First-principles data

Fe3Ir2Pt4Ni3 (space group P2/m) by DFT (r2SCAN) → density of electronic states g(E) within roughly 0.4 eV on either side of the Fermi level 0.583 states/eV per atom, electron spin polarization in an energy window around EF -21.80 %, largest on-site spin moment 3.371 μB
Ba3Zn6Al3SiGe2 (space group #5) by DFT (r2SCAN) → density of electronic states g(E) within roughly 0.4 eV on either side of the Fermi level 0.291 states/eV per atom
Ta2MnSe4 (space group #12), parallel spin configuration by LDA (VWN) → density of electronic states g(E) within roughly 0.4 eV on either side of the Fermi level 0.528 states/eV per atom, electron spin polarization in an energy window around EF -0.47 %, largest on-site spin moment 3.809 μB
BeCu2SnSe4 (space group Aem2) by hybrid DFT (HSE06) → density of electronic states g(E) within roughly 0.4 eV on either side of the Fermi level 0.080 states/eV per atom
MgMnRu2 (space group R-3m), +3% biaxial strain in the (0001) plane by hybrid DFT (HSE06) → density of electronic states g(E) within roughly 0.4 eV on either side of the Fermi level 0.631 states/eV per atom, electron spin polarization in an energy window around EF -28.88 %, largest on-site spin moment 3.859 μB
SrMg2Ir4Si4 (space group #121), under uniaxial strain of -3% in the [100] direction, other dimensions fixed by SCAN → density of electronic states g(E) within roughly 0.4 eV on either side of the Fermi level 0.379 states/eV per atom
Ca3Fe2O5Br2 (space group #139), -1.5% biaxial strain parallel to (001) by r2SCAN+D3(BJ) → density of electronic states g(E) within roughly 0.4 eV on either side of the Fermi level 0.199 states/eV per atom, electron spin polarization in an energy window around EF -47.80 %, strain-induced change in total energy 2.569 meV per atom, mean in-plane normal stress in the tension-positive convention -2.241 GPa
KCoF3 (potassium cobalt fluoride) (space group #123), under uniaxial strain of +1.5% in the [001] direction, other dimensions fixed by DFT (r2SCAN) → density of electronic states g(E) within roughly 0.4 eV on either side of the Fermi level 0.694 states/eV per atom, largest on-site spin moment 2.734 μB, strain-induced change in total energy 0.836 meV per atom, σ (uniaxial, tension positive) 2.331 GPa [lab value: unstrained KCoF3 (P4/mmm): ordered moment 3.33 μB (powder, for Co, neutron diffraction)]
Ta2SnS6 (space group #12) by rev-vdW-DF2 → density of electronic states g(E) within roughly 0.4 eV on either side of the Fermi level 0.151 states/eV per atom
CaRuCuSi2 (space group C2) by HISS → density of electronic states g(E) within roughly 0.4 eV on either side of the Fermi level 0.333 states/eV per atom
CoSi2 (space group Pnnm) by rSCAN → density of electronic states g(E) within roughly 0.4 eV on either side of the Fermi level 0.384 states/eV per atom
VAg8 (space group #139), opposite spins on successive (001) layers by DFT-PBEsol → density of electronic states g(E) within roughly 0.4 eV on either side of the Fermi level 0.629 states/eV per atom, largest on-site spin moment 2.531 μB, total energy referenced to the ferromagnetically initialised calculation 31.01 meV per V atom
ZrSn2 (space group I41/amd), on the lattice of ZrIn2 by DFT-PBEsol → density of electronic states g(E) within roughly 0.4 eV on either side of the Fermi level 0.595 states/eV per atom
Al6PSb5 (space group #47), 1.5 GPa by LAK → density of electronic states g(E) within roughly 0.4 eV on either side of the Fermi level 0.428 states/eV per atom
L10 NiFe (space group P4/mmm) by DFT-PBEsol (remark: not the ground state) → density of electronic states g(E) within roughly 0.4 eV on either side of the Fermi level 1.262 states/eV per atom, largest on-site spin moment 2.346 μB [lab value: Fe0.5Ni0.5 (alloy, Fm-3m): ordered moment 2.6 μB (for Fe, neutron diffraction and magnetometry)]
Sc10Bi5Sb3Te2 (space group #38) by r2SCAN-L → density of electronic states g(E) within roughly 0.4 eV on either side of the Fermi level 0.360 states/eV per atom
Au4In3Sb (space group #47) by DFT-PBEsol (remark: doubtful: it relaxed to a cell whose proportions differ from the given one's by over 8%) → density of electronic states g(E) within roughly 0.4 eV on either side of the Fermi level 0.414 states/eV per atom, energy relative to the ordered I4/mmm structure 3.102 meV per atom
W2Mo2NbCrC6 (space group #8), -3.6% biaxial strain parallel to (001) by TASK → density of electronic states g(E) within roughly 0.4 eV on either side of the Fermi level 0.292 states/eV per atom
C12H8Br2AgN4 (space group #2) by vdW-DF-cx (remark: doubtful: a missing or small moment may come from starting with too little spin, or none) → density of electronic states g(E) within roughly 0.4 eV on either side of the Fermi level 0.104 states/eV per atom
UAu2Sn (space group #166) by DFT (r2SCAN) → density of electronic states g(E) within roughly 0.4 eV on either side of the Fermi level 0.646 states/eV per atom, largest on-site spin moment 2.412 μB
Sr2NiO3Cl (space group #129) by DFT (r2SCAN) → density of electronic states g(E) within roughly 0.4 eV on either side of the Fermi level 0.261 states/eV per atom, electron spin polarization in an energy window around EF 53.73 %, Voigt–Reuss–Hill shear modulus 43.90 GPa, isotropic Young's modulus in the Voigt–Reuss–Hill (VRH) scheme 107.0 GPa, C11 161.7 GPa, C12 65.22 GPa
AlGa3Sn4S4 (space group #6) by hybrid DFT (HSE06) → density of electronic states g(E) within roughly 0.4 eV on either side of the Fermi level 0.245 states/eV per atom
HfMn2Ni9 (space group P4/mmm), -1.5% uniaxial strain along [100] by r2SCAN+rVV10 → density of electronic states g(E) within roughly 0.4 eV on either side of the Fermi level 0.591 states/eV per atom, electron spin polarization in an energy window around EF -25.10 %, largest on-site spin moment 3.690 μB
Sn4Si7C (space group #6), +2% biaxial strain parallel to (010) by hybrid DFT (HSE06) → density of electronic states g(E) within roughly 0.4 eV on either side of the Fermi level 0.078 states/eV per atom
Fe8Pt6CoPd (space group #2) by DFT-PBEsol → density of electronic states g(E) within roughly 0.4 eV on either side of the Fermi level 0.886 states/eV per atom, electron spin polarization in an energy window around EF -28.10 %, largest on-site spin moment 2.887 μB
CuVO3 (space group #204), -0.8% biaxial strain parallel to (111) by DFT (LDA) → density of electronic states g(E) within roughly 0.4 eV on either side of the Fermi level 0.535 states/eV per atom
Hf2TiNi4Ge4 (space group #71), uniaxially strained by -0.8% along [010] by SG4 → density of electronic states g(E) within roughly 0.4 eV on either side of the Fermi level 0.448 states/eV per atom, strain-induced change in total energy 0.674 meV per atom, σ (uniaxial, tension positive) -1.655 GPa
C12H16Cl2AuN4O2 (space group #2), +1.6% biaxial (001) strain at constant perpendicular cell length by DFT (r2SCAN) (remark: doubtful: the average over energy may be far from the value at the Fermi level itself, and can even change the other way) → density of electronic states g(E) within roughly 0.4 eV on either side of the Fermi level 0.074 states/eV per atom
PdSbSe (space group P213) by DFT (r2SCAN) → density of electronic states g(E) within roughly 0.4 eV on either side of the Fermi level 0.399 states/eV per atom
BaCaPb4 (space group #62) by vdW-DF-cx → density of electronic states g(E) within roughly 0.4 eV on either side of the Fermi level 0.513 states/eV per atom
Nb7Co6 mu phase, 12 GPa by DFT (r2SCAN) → density of electronic states g(E) within roughly 0.4 eV on either side of the Fermi level 0.943 states/eV per atom
TaMo3S7Te (space group #156), applied [11-20]–[1-100] shear of +6.75% by HSE06+D3(BJ) → density of electronic states g(E) within roughly 0.4 eV on either side of the Fermi level 0.172 states/eV per atom